DFT results

Crystal; Space group; Case; Method; Computed bandgap [eV]; measured
InNaTe₂; I4/mcm, tetragonal; -; HSE; 1.40; -
Na₂SO₃; P-3, trigonal; -; r²SCANh; 6.26; -
Hg₃Tl₂Te₄; C2/c, monoclinic; cell and ions relaxed in r2SCAN+rVV10; HSE; 1.31; optical gap = 0.9 eV (at an unstated temperature)
rhombohedral SbI₃; R-3, rhombohedral; -; r²SCAN-L; 2.30; band gap = 2.2 eV
rutile GeO₂; -; -; r²SCAN+rVV10; 2.57; band gap = 4.68 eV (rutile)
scheelite-type MoPbO₄; -; -; HSE06, corrected for spin-orbit coupling; 3.81; -
Mn₂CaO₄; Pbcm, orthorhombic; -; vdW-DF2; 1.75; -
Ba₃P₃O₁₀Cl; Pca2₁, orthorhombic; -; r²SCANh; 6.89; -
Mg3Al2Si3O12; Ia-3d; -; r²SCAN+D3; 6.13; band gap = 8.7 eV (pyrope, 300 K, normal-incidence specular reflectance)
CdCs₂Ge₃S₈; P2₁2₁2₁, orthorhombic; cell and ions relaxed in r2SCAN+rVV10; HSE; 3.44; band gap = 3.38 eV (orthorhombic)
wurtzite GaN; -; r2SCAN-optimized structure; r²SCAN0; 4.18; band gap = 3.5 eV (hexagonal, 0 K)
Sr2Co2O5; Ima2; -; PBE0; 3.45; -
WCa₃O₆; P2₁/c, monoclinic; -; r²SCANh; 4.51; band gap = 3.6 eV (powder, diffuse reflectance)
SbSeI; Pnma, orthorhombic; cell and ions relaxed in r2SCAN+rVV10; r²SCANh; 2.09; optical gap = 1.63 eV (optical absorption)
V₂Ba₃O₈; R-3m, rhombohedral; -; HSEsol; 5.52; band gap = 3.57 eV (powder, UV-vis diffuse reflectance)
CeOs4P12; Im-3; -; BLYP; 0.12; optical gap = 0.3 eV (filled skutterudite, optical)
TlAsSe2; P21/c; -; rVV10; 0.84; -
EuO; Fm-3m; -; HSE; 0.22; optical gap = 1.11 eV (rock-salt, 300 K)
In₆S₇; P2₁/m, monoclinic; r2SCAN-optimized structure; HISS; 0.99; band gap = 0.93 eV (optical band-edge spectroscopy)
Na2In2SiS6; Cc; on the r2SCAN structure; HISS; 3.99; band gap = 3.27 eV (monoclinic)
In₂Te₃; Imm2, orthorhombic; -; HSE06, corrected for spin-orbit coupling; 0.88; In2Te3 (sphalerite, high-temperature, F-43m): band gap = 1.0 eV (298 K, approximate)
Tl₂Te₃; Cc, monoclinic; cell and ions relaxed in r2SCAN+rVV10; G₀W₀@r²SCAN; 0.75; Tl2Te3 (C2/c): band gap = 0.7 eV
tetragonal TlInSe2; I4/mcm; on the r2SCAN+rVV10 structure; HISS; 1.25; band gap = 1.1 eV
LiOH; P4/nmm, tetragonal; -; BEEF-vdW; 4.15; -
B1 NaCl; -; r2SCAN-optimized structure; an optimally tuned hybrid; 9.06; band gap = 8.8 eV (cubic)
CrSc₃O₆; R-3, rhombohedral; -; HSEsol; 4.87; -
LiGdF4; I41/a; -; r²SCANh; 8.98; -
Cu₃Ba₂NaS₅; C2/m, monoclinic; r2SCAN-optimized structure; an optimally tuned hybrid with spin-orbit coupling; 1.94; -
Sr₄V₂O₂₁Se₆; Fdd2, orthorhombic; -; B3LYP; 4.46; band gap = 2.66 eV (powder, UV-vis diffuse reflectance)
tetragonal Ru₂Ge₃; -; -; BEEF-vdW; 0.37; band gap = 0.34 eV (tetragonal (high-temperature), high-temperature phase, from resistivity, resistivity vs temperature)
Tl₆SI₄; P4/mnc, tetragonal; cell and ions relaxed in r2SCAN+rVV10; HSE; 2.01; band gap = 2.1 eV
ScCl₃; R-3, rhombohedral; -; r²SCAN0; 6.43; -